Computed values

Calculations on Ru4CoPtNi2 in P4/mmm with vdW-DF yield a density of states N(E) averaged over approximately EF ± 0.2 eV of 1.423 states/eV per atom, a near-EF spin polarization of -8.70 % and a highest spin magnetic moment among all atomic sites of 1.158 μB.

Calculations on BAlSb2 in P3m1 with PW91 yield a density of states N(E) averaged over approximately EF ± 0.2 eV of 0.099 states/eV per atom.

Calculations on BiSbTe3 in R3m (at 4 GPa) with PBEsol (remark: doubtful: the k-mesh, or the interpolation on it, may be too coarse) yield a density of states N(E) averaged over approximately EF ± 0.2 eV of 0.391 states/eV per atom.

With PBEsol, we obtain for an ultrathin sheet of SnZrS2Te2 (+1.5% in-plane biaxial strain) a density of states N(E) averaged over approximately EF ± 0.2 eV of 0.299 states/eV per atom.

Calculations on Ba2FeVO6 in P4/mmm with LDA yield a density of states N(E) averaged over approximately EF ± 0.2 eV of 0.251 states/eV per atom, a near-EF spin polarization of -31.17 % and a highest spin magnetic moment among all atomic sites of 2.861 μB.

With PW91, we obtain for Ir6GeAs in R-3m a density of states N(E) averaged over approximately EF ± 0.2 eV of 0.804 states/eV per atom.

Calculations on NbTaAl6 in C2/m with WC yield a density of states N(E) averaged over approximately EF ± 0.2 eV of 0.141 states/eV per atom.

Calculations on PdSe in P63/mmc with WC yield a density of states N(E) averaged over approximately EF ± 0.2 eV of 0.467 states/eV per atom and a Fermi-surface average of vF of 4.892 10⁵ m/s.

Calculations on dhcp Al with PBEsol yield a density of states N(E) averaged over approximately EF ± 0.2 eV of 0.402 states/eV per atom, a VRH shear modulus G of 29.94 GPa, a VRH-averaged elastic modulus E of 80.03 GPa, a total energy with respect to the face-centered cubic phase of 16.84 meV per atom, a VRH Poisson's ratio of 0.337 and a polycrystalline longitudinal sound velocity of 6.650 km s⁻¹. When Al (Fm-3m) is measured, the Poisson's ratio is 0.345 (isotropic). When Al (fcc, Fm-3m) is measured, the shear modulus is 26 GPa and the Young's modulus is 70 GPa. When Al (phase not stated) is measured, the longitudinal speed of sound is 6.42 km/s (bulk (plate) velocity).

Calculations on Ag2Nb2O3Se3 in R3 (at 4 GPa) with r2SCAN yield a density of states N(E) averaged over approximately EF ± 0.2 eV of 0.362 states/eV per atom.

With PBEsol, we obtain for Ni2CuAl3 in Pm (+1.5% biaxial strain in the (100) plane) a density of states N(E) averaged over approximately EF ± 0.2 eV of 0.405 states/eV per atom, an energy relative to the unstrained structure of 2.652 meV per atom and an average of the two in-plane principal stresses (tension taken as positive) of 2.322 GPa.

With LDA, we obtain for CoNi in P4/mmm (+1.5% (001) biaxial strain) a density of states N(E) averaged over approximately EF ± 0.2 eV of 1.223 states/eV per atom, a near-EF spin polarization of -70.86 % and a highest spin magnetic moment among all atomic sites of 1.599 μB. Experiment gives unstrained CoNi (alloy, Fm-3m) an ordered moment of 1.8 μB (for Co, neutron diffuse scattering).

With r2SCAN+rVV10, we obtain for Hf2Au in I4/mmm a density of states N(E) averaged over approximately EF ± 0.2 eV of 0.305 states/eV per atom and a Fermi-surface average of vF of 5.553 10⁵ m/s.

Calculations on InBPAs in R3m (same cell size and shape as GaBPAs) with PBEsol yield a density of states N(E) averaged over approximately EF ± 0.2 eV of 0.267 states/eV per atom and a Fermi-surface average of vF of 4.418 10⁵ m/s.

Calculations on GeSiCSn in Cm (+1.5% (001) biaxial strain) with LDA yield a density of states N(E) averaged over approximately EF ± 0.2 eV of 0.043 states/eV per atom, an energy relative to the unstrained structure of 4.644 meV per atom and an average of the two in-plane principal stresses (tension taken as positive) of 2.776 GPa.

With PBE+D3(BJ), we obtain for Hf2S2SeTe in P3m1 (same cell size and shape as Mo2S2SeTe) a density of states N(E) averaged over approximately EF ± 0.2 eV of 0.583 states/eV per atom.

With r2SCAN, we obtain for an ultrathin sheet of CoO2 (remark: doubtful: the run may have ended in a false, metastable or unconverged electronic or spin state) a density of states N(E) averaged over approximately EF ± 0.2 eV of 0.661 states/eV per atom, a near-EF spin polarization of -99.97 % and a highest spin magnetic moment among all atomic sites of 0.732 μB.

Calculations on ScAlAs2 in P4/mmm with r2SCAN (remark: doubtful) yield a density of states N(E) averaged over approximately EF ± 0.2 eV of 0.173 states/eV per atom.

With LDA, we obtain for SbGaSe2Te in Pm a density of states N(E) averaged over approximately EF ± 0.2 eV of 0.319 states/eV per atom.

With PBE, we obtain for cubic Laves phase ScAl2 (uniaxial [111] strain of +1.5%) a density of states N(E) averaged over approximately EF ± 0.2 eV of 0.611 states/eV per atom, an energy relative to the unstrained structure of 1.807 meV per atom and a σ_uniaxial (tensile > 0) of 2.151 GPa.

With BLYP, we obtain for CsCl-type IrAl (remark: doubtful) a density of states N(E) averaged over approximately EF ± 0.2 eV of 0.311 states/eV per atom and a Fermi-surface average of vF of 3.528 10⁵ m/s.

Calculations on Mn3IrN in Pm-3m (-0.5% (001) biaxial strain) with LAK (remark: doubtful) yield a density of states N(E) averaged over approximately EF ± 0.2 eV of 1.245 states/eV per atom.

Calculations on Mn3Co3Pt2 in P4mm (uniaxial [110] strain of +1.2%) with PBE (remark: not the ground state) yield a density of states N(E) averaged over approximately EF ± 0.2 eV of 0.964 states/eV per atom, a near-EF spin polarization of -36.97 %, a highest spin magnetic moment among all atomic sites of 3.488 μB, an energy relative to the unstrained structure of 1.220 meV per atom and a σ_uniaxial (tensile > 0) of 1.887 GPa.

Calculations on B20 MnSi (-1.5% (001) biaxial strain) with r2SCAN yield a density of states N(E) averaged over approximately EF ± 0.2 eV of 0.563 states/eV per atom, a near-EF spin polarization of 11.81 % and a highest spin magnetic moment among all atomic sites of 1.929 μB. As measured, unstrained MnSi (B20, P213) has an ordered moment of 0.4 μB (for Mn, approximate, low-temperature helical phase).

With PBEsol, we obtain for L12 PdFe3 in Pm-3m a density of states N(E) averaged over approximately EF ± 0.2 eV of 1.091 states/eV per atom, a Fermi-surface average of vF of 3.200 10⁵ m/s, a near-EF spin polarization of -66.46 % and a highest spin magnetic moment among all atomic sites of 2.698 μB.

With PW91, we obtain for KCuNbN2 in P-4m2 a density of states N(E) averaged over approximately EF ± 0.2 eV of 0.529 states/eV per atom.

Calculations on Cu2MnSn in Cmcm (-0.75% (100) biaxial strain) with LDA yield a density of states N(E) averaged over approximately EF ± 0.2 eV of 0.481 states/eV per atom, a near-EF spin polarization of -27.21 % and a highest spin magnetic moment among all atomic sites of 3.818 μB. As measured, unstrained Cu2MnSn (Heusler, Fm-3m) has an ordered moment of 4.1 μB (for Mn).

Calculations on Be in P63/mmc with RPBE yield a density of states N(E) averaged over approximately EF ± 0.2 eV of 0.059 states/eV per atom.

With PBEsol, we obtain for Ag5InSnSb in Pmm2 (-1.5% (001) biaxial strain) a density of states N(E) averaged over approximately EF ± 0.2 eV of 0.321 states/eV per atom, an energy relative to the unstrained structure of 2.371 meV per atom and an average of the two in-plane principal stresses (tension taken as positive) of -0.941 GPa.

Calculations on PdNi3Si2 in P-3m1 (under 1.5 GPa pressure) with PBEsol yield a density of states N(E) averaged over approximately EF ± 0.2 eV of 0.552 states/eV per atom.

With WC, we obtain for BaHfFe2Si2 in P4mm a density of states N(E) averaged over approximately EF ± 0.2 eV of 0.781 states/eV per atom.

With LDA, we obtain for MnFe2Ni in P4/mmm (uniaxial [001] strain of -2%) (remark: doubtful) a density of states N(E) averaged over approximately EF ± 0.2 eV of 1.351 states/eV per atom, a Fermi-surface average of vF of 2.826 10⁵ m/s, a near-EF spin polarization of -3.25 %, a highest spin magnetic moment among all atomic sites of 1.154 μB, an energy relative to the unstrained structure of 3.168 meV per atom and a σ_uniaxial (tensile > 0) of -5.179 GPa.